We ran PBE on titanium monoaluminide [P-6m2] and found that its density of states within about 0.2 eV of the Fermi level is 1.237 states/eV per atom and its mean Fermi velocity is 2.953 10⁵ m/s.

When GeSi2N4 [Pm] (+1% [010] uniaxial strain) is calculated with PET-OMat-S (machine-learned potential), the volume is 11.3 Å³/atom.

We ran PBEsol on Nowotny–Juza lithium zinc nitride ((110)-plane biaxial strain: +0.8%) and found that its calculated band gap is 0.60 eV. In the lab, unstrained LiZnN (F-43m) shows a band gap of 1.91 eV (at an unstated temperature).

When Fe [Im-3m] (spins alternating (110) planes) is calculated with rSCAN (remark: doubtful: the cells may differ in a second way, such as a distortion that only some of them made, so their differences needn't come from the stated change), the density of states within about 0.4 eV of the Fermi level is 1.133 states/eV per atom and the largest spin moment on one atom is 2.139 μB. When Fe (Im-3m) is measured, the ordered moment is 2.2 μB (for Fe, polarized neutron diffraction).